{"formula": "zircon-type ZrSiO₄", "case": "Hf_Zr defect, 1-in-8 replacement", "xc": "DFT (PBEsol)", "calculated widest DOS gap near the Fermi level E_F [eV]": 4.705, "calculated energy gap between occupied and unoccupied states [eV]": 4.705, "measured": "undoped ZrSiO4 (body-centred tetragonal, I41/amd): band gap 6.5 eV (approximate experimental value)"}
{"formula": "Sr₃GaSb₃", "sg": "P2₁/c", "case": "Si_Ga defect (site 1 of 2), 1-in-8 replacement", "xc": "hybrid DFT (HSE06)", "calculated widest DOS gap near the Fermi level E_F [eV]": 0.722, "calculated energy gap between occupied and unoccupied states [eV]": 0.000}
{"formula": "wolframite-type magnesium molybdate", "sg": "P2/c", "case": "P_O defect (next to 1 Mg and 2 Mo), with 12.5% phosphorus", "xc": "hybrid DFT (HSE06)", "remark": "doubtful", "calculated widest DOS gap near the Fermi level E_F [eV]": 1.147, "measured": "MgMoO4 (C2/m): optical gap 4.97 eV (the energy at which the edge's Urbach tails converge, from 100 to 500 K, by optical absorption, on a single crystal)"}
{"formula": "Ba₃HfTi₂O₉", "sg": "P-3m1", "xc": "DD-RSH-CAM", "calculated widest DOS gap near the Fermi level E_F [eV]": 4.825, "calculated energy gap between occupied and unoccupied states [eV]": 4.825}
{"formula": "cubic CaSiO3 perovskite", "sg": "Pm-3m", "case": "Gd substituting for Ca, 1 in 8", "xc": "hybrid DFT (HSE06)", "calculated widest DOS gap near the Fermi level E_F [eV]": 5.378, "calculated energy gap between occupied and unoccupied states [eV]": 0.000}
{"formula": "Mg₂AgInS₄", "sg": "I-42m", "case": "Ga_Mg defect, 1-in-10 replacement", "xc": "hybrid DFT (HSE06)", "remark": "doubtful: the moment doesn't fit the electron count, so bands are partly filled on this k-mesh", "calculated widest DOS gap near the Fermi level E_F [eV]": 2.281, "calculated energy gap between occupied and unoccupied states [eV]": 0.000, "total spin magnetic moment of the cell [μB]": 0.750, "maximum atom-resolved spin moment [μB]": 0.178}
{"formula": "Ge2SSe", "sg": "Cm", "case": "neutral Ge vacancy (site 4 of 8), 48-atom cell", "xc": "hybrid DFT (HSE06)", "calculated widest DOS gap near the Fermi level E_F [eV]": 0.429, "calculated energy gap between occupied and unoccupied states [eV]": 0.000, "measured": "undoped Ge2SSe (alloy, Pnma): band gap 1.38 eV (polarised absorption and photoreflectance)"}
{"formula": "Cd₃PCl₃", "sg": "Pm", "case": "As_P defect, 1-in-4 replacement", "xc": "hybrid DFT (HSE06)", "calculated widest DOS gap near the Fermi level E_F [eV]": 2.026, "calculated energy gap between occupied and unoccupied states [eV]": 2.026, "measured": "undoped Cd3PCl3 (phase not stated): optical gap 2.7 eV (UV-visible absorption)"}
{"formula": "Pb₄Sn₂S₃Te₃", "sg": "P3m1", "case": "Al_Sn defect (next to 3 S and 3 Te), 1-in-6 replacement", "xc": "DFT (PBEsol)", "calculated widest DOS gap near the Fermi level E_F [eV]": 0.303, "calculated energy gap between occupied and unoccupied states [eV]": 0.000}
{"formula": "MgPbSnS3", "sg": "P3m1", "case": "Al substituting for Sn, 1 in 4", "xc": "hybrid DFT (HSE06)", "calculated widest DOS gap near the Fermi level E_F [eV]": 0.763, "calculated energy gap between occupied and unoccupied states [eV]": 0.000}
{"formula": "YWN₃", "sg": "Pm", "xc": "DFT-LDA", "calculated widest DOS gap near the Fermi level E_F [eV]": 0.889, "calculated energy gap between occupied and unoccupied states [eV]": 0.889}
{"formula": "Cs2KIrO6", "sg": "Fm-3m", "case": "S substituting for O, 1 in 24", "xc": "hybrid DFT (HSE06)", "remark": "doubtful", "calculated widest DOS gap near the Fermi level E_F [eV]": 0.529}
{"formula": "rock-salt yttrium mononitride", "sg": "Fm-3m", "case": "Pt_Y defect, 1-in-16 replacement", "xc": "TASK", "calculated widest DOS gap near the Fermi level E_F [eV]": 0.592, "calculated energy gap between occupied and unoccupied states [eV]": 0.000, "measured": "undoped YN (Fm-3m): band gap 1.5 eV"}
{"formula": "RbCN5O2", "sg": "P1", "xc": "AM05", "calculated widest DOS gap near the Fermi level E_F [eV]": 2.882, "calculated energy gap between occupied and unoccupied states [eV]": 2.882}
{"formula": "GeBi₂Te₄", "sg": "R-3m", "xc": "evGW0@r2SCAN", "calculated widest DOS gap near the Fermi level E_F [eV]": 0.850, "calculated energy gap between occupied and unoccupied states [eV]": 0.850, "measured": "band gap 0.23 eV"}
{"formula": "Ag₂AsOF₅", "sg": "Imm2", "case": "S_O defect, 1-in-4 replacement", "xc": "DFT (PBEsol)", "calculated widest DOS gap near the Fermi level E_F [eV]": 1.085, "calculated energy gap between occupied and unoccupied states [eV]": 1.085}
{"formula": "CsIF₆ (cesium hexafluoroiodate(V))", "sg": "R-3", "case": "O_F defect, 1-in-18 replacement", "xc": "hybrid DFT (HSE06)", "calculated widest DOS gap near the Fermi level E_F [eV]": 3.518, "calculated energy gap between occupied and unoccupied states [eV]": 1.943, "total spin magnetic moment of the cell [μB]": 1, "maximum atom-resolved spin moment [μB]": 0.240}
{"formula": "TlCuHfSe₃", "sg": "Cmcm", "xc": "hybrid DFT (HSE06)", "calculated widest DOS gap near the Fermi level E_F [eV]": 1.262, "calculated energy gap between occupied and unoccupied states [eV]": 1.262}
{"formula": "CrGa3", "sg": "P42/mnm", "xc": "M11", "calculated widest DOS gap near the Fermi level E_F [eV]": 4.665, "calculated energy gap between occupied and unoccupied states [eV]": 4.665}
{"formula": "ScAgZrS₄", "sg": "Imma", "case": "V_Zr× defect, 28-atom supercell", "xc": "hybrid DFT (HSE06)", "calculated widest DOS gap near the Fermi level E_F [eV]": 1.339, "calculated energy gap between occupied and unoccupied states [eV]": 0.000}
{"formula": "BiBO3", "sg": "P21/c", "case": "As substituting for Bi, 1 in 8", "xc": "DFT (PBEsol)", "calculated widest DOS gap near the Fermi level E_F [eV]": 3.180, "calculated energy gap between occupied and unoccupied states [eV]": 3.180}
{"formula": "Nb2Se9", "sg": "C2/c", "case": "neutral Se vacancy (site 5 of 5), 44-atom cell", "xc": "r2SCAN+rVV10", "calculated widest DOS gap near the Fermi level E_F [eV]": 0.803, "calculated energy gap between occupied and unoccupied states [eV]": 0.803}
{"formula": "Mg₄CdTe₅", "sg": "Cm", "xc": "LAK", "calculated widest DOS gap near the Fermi level E_F [eV]": 2.416, "calculated energy gap between occupied and unoccupied states [eV]": 2.416}
{"formula": "Ga₂B₃N₅", "sg": "Cm", "case": "Zn_Ga defect (site 1 of 2), 1-in-6 replacement", "xc": "CAM-B3LYP", "calculated widest DOS gap near the Fermi level E_F [eV]": 4.971, "calculated energy gap between occupied and unoccupied states [eV]": 0.000}
{"formula": "rhombohedral BTO", "case": "Y_Ba defect, 1-in-7 replacement", "xc": "hybrid DFT (HSE06)", "calculated widest DOS gap near the Fermi level E_F [eV]": 3.484, "calculated energy gap between occupied and unoccupied states [eV]": 0.000, "measured": "BaTiO3 (perovskite): band gap 3.2 eV (approximate, undoped)"}
{"formula": "Cd₂SSe", "sg": "I2₁2₁2₁", "case": "V_Se× defect (site 2 of 2), 32-atom supercell", "xc": "DFT (PBEsol)", "calculated widest DOS gap near the Fermi level E_F [eV]": 1.257, "calculated energy gap between occupied and unoccupied states [eV]": 1.257}
{"formula": "MgAl2O4", "sg": "I41/amd", "case": "Cr substituting for Al, 1 in 8", "xc": "hybrid DFT (HSE06)", "calculated widest DOS gap near the Fermi level E_F [eV]": 5.539, "calculated energy gap between occupied and unoccupied states [eV]": 5.539, "total spin magnetic moment of the cell [μB]": 3, "maximum atom-resolved spin moment [μB]": 2.880}
{"formula": "BeZnS₂", "sg": "I-42d", "case": "V_S× defect, 32-atom supercell", "xc": "DD-r2SCANH", "calculated widest DOS gap near the Fermi level E_F [eV]": 3.443, "calculated energy gap between occupied and unoccupied states [eV]": 3.443}
{"formula": "Sn5GeSi4", "sg": "Cm", "xc": "HLE16", "calculated widest DOS gap near the Fermi level E_F [eV]": 0.260, "calculated energy gap between occupied and unoccupied states [eV]": 0.260}
{"formula": "TlHSnF₆", "sg": "P1", "xc": "hybrid DFT (HSE06)", "calculated widest DOS gap near the Fermi level E_F [eV]": 5.801, "calculated energy gap between occupied and unoccupied states [eV]": 5.801}
{"formula": "ScBiTe₃", "case": "Sc_Bi× defect in a sheet, 35-atom supercell", "xc": "hybrid DFT (HSE06)", "calculated widest DOS gap near the Fermi level E_F [eV]": 1.912, "calculated energy gap between occupied and unoccupied states [eV]": 1.912}
{"formula": "Ga₇AlP₈", "sg": "Pm", "xc": "PBE0", "calculated widest DOS gap near the Fermi level E_F [eV]": 2.867, "calculated energy gap between occupied and unoccupied states [eV]": 2.867}